First-principles data

AlB2-type NbB2 (space group P6/mmm) (+1% [1-100] uniaxial strain) was studied in PET-OMat-S (machine-learned potential), where its E(ε) − E(0) equals 1.359 meV atom⁻¹ and its stress along the uniaxial loading direction (positive for tension) equals 4.735 GPa.
ordered Cd0.2Zn0.8S (space group I-4m2) (+3% equibiaxial strain in (110), other strain components zero) was studied in Stillinger-Weber (force field), where its E(ε) − E(0) equals 17.14 meV atom⁻¹ and its mean biaxial stress (tension positive) equals 4.261 GPa.
Within PBE+D3(BJ), γ-H2CdO2 is found to have an atomic volume of 10.1 Å3/atom. Measurements on it find a volume of 9.85 Å³/atom (diffraction).
CuGaO2 (space group P63/mmc) (on the lattice of CuInO2) was studied in TPSS (remark: doubtful), where its density of states N(E) averaged over approximately EF ± 0.2 eV equals 0.059 states/eV per atom.